Within LDA, Au2RuBr6 (R-3) is found to have a formation energy of -0.48 eV/atom.
Within PBEsol, Au4CuGa (Cmmm) is found to have a density of states within about 0.2 eV of the Fermi level of 0.326 states/eV per atom, a shear modulus (Hill average) of 24.07 GPa, a Young's modulus (Hill average) of 68.74 GPa, a Poisson's ratio (Hill average) of 0.428, a longitudinal speed of sound in a polycrystal of 3.438 km/s and a transverse speed of sound in a polycrystal of 1.219 km/s.
Within optB88-vdW, Ba2NiPtRu2Ge4 (P-4m2) is found to have a calculated band gap of 0.00 eV.
VHg (P21/m) was studied in mBEEF (remark: doubtful: it includes the strain energy of another functional's geometry), where its formation energy equals 0.28 eV/atom.
Within PBEsol, RbLiGeF6 (P312) (+3% biaxial strain in the (11-20) plane, other dimensions held) is found to have a median energy of the optical transitions of 15.06 eV, an energy relative to the unstrained cell of 3.364 meV/atom and a mean in-plane stress, positive in tension of 1.677 GPa.
EuCu2Ga2 (P4/nmm) was studied in HSE06 (remark: without LO-TO splitting), where its highest zone-center phonon equals 197 cm-1.
Co3Ni2Si5 (P4/mmm) was studied in r2SCAN+rVV10, where its calculated band gap equals 0.00 eV.
Mg2PdO3 (Immm) (+2.25% shear strain between [100] and [010]) was studied in r2SCAN, where its density of states within about 0.2 eV of the Fermi level equals 0.579 states/eV per atom, its energy relative to the unstrained cell equals 1.388 meV/atom and its shear stress equals 1.957 GPa.
C3H12GaN (R3m) was studied in rVV10, where its volume equals 9.2 Å³/atom. Experiment gives it a volume of 9.78 Å³/atom (150 K, diffraction).
In4Sb (P-3m1) was studied in PBEsol, where its density of states within about 0.2 eV of the Fermi level equals 0.503 states/eV per atom.
ordered ZnSn0.5Si0.5As2 (Ama2) was studied in r2SCAN, where its volume equals 23.5 Å³/atom.
FeCoPt5 (R3m) (+1.5% uniaxial strain along [0001]) was studied in SevenNet-l3i5 (machine-learned potential), where its energy relative to the unstrained cell equals 1.777 meV/atom and its uniaxial stress, positive in tension equals 2.555 GPa.